{"formula": "calcite-type scandium orthoborate", "case": "under 4.5 GPa pressure", "measured": "ScBO3 (R-3c) at ambient pressure: volume 9.93 Å³/atom (diffraction)", "xc": "r²SCAN", "volume per atom [Å³ per atom]": 9.8}